First-principles data

KLiSc2Te4 (R-3m) by r2SCAN+rVV10 => density 4.66 g/cm³, energy above competing phases 3 meV/atom, cohesive energy 4.05 eV/atom
Ti6P2N (C2/m) by r2SCAN => formation energy -1.25 eV/atom
NaCuMnSe2 (P63mc) by r2SCAN => volume 21.1 Å³/atom
Ba2AgBi (Fm-3m) by r2SCAN+rVV10 => density 6.76 g/cm³, energy above competing phases 48 meV/atom, cohesive energy 3.33 eV/atom
KCoO2 (P4/nmm) by r2SCAN+U => volume 14.3 Å³/atom [experiment: volume 14.36 Å³/atom (diffraction)]
Li2PO2N (Cmc21) by AFQMC on cohesion (with the RPA's size correction) => cohesive energy by AFQMC 4.93 eV per atom, share of the cohesive energy that comes from correlation 37 %
magnesium fluorozirconate (Fm-3m) by PBEsol => density 2.99 g/cm³
InTaS3I (Pmmn) by r2SCAN+rVV10 => density 5.21 g/cm³, energy above competing phases 347 meV/atom, cohesive energy 4.22 eV/atom, states at Fermi level 0.34 per eV per atom
TmMn6Ga6 (Amm2) by r2SCAN => formation energy -0.28 eV/atom
LaLu2BiO6 (Pmn21) by r2SCAN => magnetic moment 0.00 μB/atom
SrZn2Sb2 (P-3m1) by r2SCAN+rVV10 => volume 26.8 Å³/atom [experiment: volume 27.06 Å³/atom (diffraction)]
V6WRe (Pm-3) by r2SCAN => volume 13.9 Å³/atom